Computed values

When Al2AsSb (R3m) (+1% biaxial strain in the (0001) plane, other dimensions held) is calculated with GGA-PBEsol, the calculated band-gap energy is 0.35 eV.
When Zr₃Al₃C₅ (P6₃/mmc, hexagonal) ((101̄0) in-plane biaxial strain of -4.5%, no out-of-plane cell relaxation) is calculated with r²SCAN, the density of electronic states g(E) within roughly 0.4 eV on either side of the Fermi level is 0.082 states/eV per atom, the strain energy per atom is 87.12 meV per atom and the average in-plane stress (σ_xx + σ_yy)/2 (tensile > 0) is -28.01 GPa.
We ran SevenNet-l3i5 (machine-learned potential) on CsRbFCl (P4mm) (+0.5% uniaxial strain along [110]) and found that its strain energy per atom is 0.073 meV per atom and its uniaxial stress (tension positive) is 0.130 GPa.
We ran MACE-MPA-0 (machine-learned potential) on GaSc₃O₆ (Cm, monoclinic) and found that its mean atomic volume is 11.9 Å^3/atom.
When In₃AuSn (Cm, monoclinic) (-1.2% biaxial strain parallel to (001)) is calculated with GGA-PBEsol, the density of electronic states g(E) within roughly 0.2 eV on either side of the Fermi level is 0.363 states/eV per atom and the average in-plane stress (σ_xx + σ_yy)/2 (tensile > 0) is -0.752 GPa.
When Mo₃Ru₃Co (R3m, rhombohedral) (+3% biaxial strain parallel to (0001)) is calculated with GGA-PBEsol, the mean atomic volume is 14.4 Å^3/atom.
When TaTi₃Si₄ (Pmmm, orthorhombic) ([100] axis strained uniaxially by -1.6%) is calculated with GGA-PBEsol, the density of electronic states g(E) within roughly 0.2 eV on either side of the Fermi level is 0.569 states/eV per atom, the strain energy per atom is 1.726 meV per atom and the uniaxial stress (tension positive) is -2.646 GPa.
We ran r²SCAN on InGaAl2P4 (Cm) and found that its E_f is -0.58 eV/atom.
When Rb₂Pd₃Se₄ (Fddd, orthorhombic) (+1.5% biaxial strain parallel to (001)) is calculated with MACE-MPA-0+D3(BJ) (machine-learned potential), the mean atomic volume is 26.4 Å^3/atom.
When W₃Mo₃Co₇ (R3m, rhombohedral) is calculated with GGA-PBEsol, the mean atomic volume is 12.3 Å^3/atom.
When W₂MoCrN₄ (P3̄m1, trigonal) ([112̄0] axis strained uniaxially by +0.75%) is calculated with LDA (remark: doubtful), the mean atomic volume is 9.4 Å^3/atom.
We ran GGA-PBEsol on ScAl3N4 (Pm-3m) (+2% uniaxial strain along [110]) and found that its total (electronic + ionic) dielectric constant is 38.5. In experiments on Sc0.25Al0.75N (alloy, wurtzite, P63mc), the static permittivity is 22 (film, along c, 300 K, capacitance-voltage).
We ran WC on SnSiO4 (P-6m2) and found that its mean atomic volume is 22.5 Å^3/atom.
When wurtzite zinc sulfide (P6₃mc, hexagonal) is calculated with LDA, the bulk modulus B is 82 GPa. In the lab, ZnS (P63mc) shows a bulk modulus of 80 GPa (energy-dispersive x-ray diffraction in a diamond anvil cell).
We ran r2SCAN+rVV10 on YInGa2N4 (Pmmm) (at 15 GPa) (remark: doubtful) and found that its density of electronic states g(E) within roughly 0.2 eV on either side of the Fermi level is 0.058 states/eV per atom.
We ran GGA-PBE on CrB-type NdGa (-2% biaxial strain parallel to (010)) and found that its density of electronic states g(E) within roughly 0.2 eV on either side of the Fermi level is 2.393 states/eV per atom, its mean Fermi speed is 1.202 10⁵ m/s, its spin polarization near the Fermi level is 53.19 %, its highest spin magnetic moment among all atomic sites is 3.172 μ_B, its strain energy per atom is 5.881 meV per atom and its average in-plane stress (σ_xx + σ_yy)/2 (tensile > 0) is -1.659 GPa.